Calculations on HgCdMg2S3Se (Pm) with r2SCAN meta-GGA yield a cell volume per atom of 25 Å³ per atom. With HSE06 hybrid DFT, we obtain for RuPSe (P21/c) (+0.75% equibiaxial strain in (001)) a cell volume per atom of 16 Å³ per atom. With PET-MAD-S 1.6 (machine-learned potential), we obtain for Cu2S (Cmcm) a cell volume per atom of 16 Å³ per atom. In the lab, Cu2S (P43212) shows a volume of 15.02 Å³/atom (diffraction). Calculations on MgBaSbH (P3m1) with r2SCAN meta-GGA yield a cell volume per atom of 26 Å³ per atom. Calculations on LuScV2O8 (I-4m2) with r2SCAN meta-GGA yield a cell volume per atom of 12 Å³ per atom. Calculations on Al3Ga2Sb3As2 (Imm2) with PET-OMat-S (machine-learned potential) yield a cell volume per atom of 27 Å³ per atom. Calculations on PdTa (P4/mmm) with HSE06 hybrid DFT yield a cell volume per atom of 16 Å³ per atom. With LAK, we obtain for Mo2TaNb2 (I4/mmm) a cell volume per atom of 18 Å³ per atom. With r2SCAN meta-GGA, we obtain for NbScO4 (C2/m) a cell volume per atom of 14 Å³ per atom. With PET-OMat-S (machine-learned potential), we obtain for SnTaTi2 (P4/mmm) a cell volume per atom of 18 Å³ per atom. With DFT (PBEsol), we obtain for VAuO3 (R-3) a cell volume per atom of 12 Å³ per atom. Calculations on Lu4S (R-3m) with HSE06 hybrid DFT yield a cell volume per atom of 27 Å³ per atom. Calculations on RuCrTa2N2 (P4mm) with DFT (PBEsol) yield a cell volume per atom of 11 Å³ per atom. Calculations on Ba3SrTaNbO9 (P3m1) with SevenNet-0 (machine-learned potential) yield a cell volume per atom of 16 Å³ per atom. Calculations on TiHfTaGe6 (P2) with HSE06 hybrid DFT yield a cell volume per atom of 16 Å³ per atom. With PET-OMat-S (machine-learned potential), we obtain for CuNiTe (F-43m) a cell volume per atom of 17 Å³ per atom.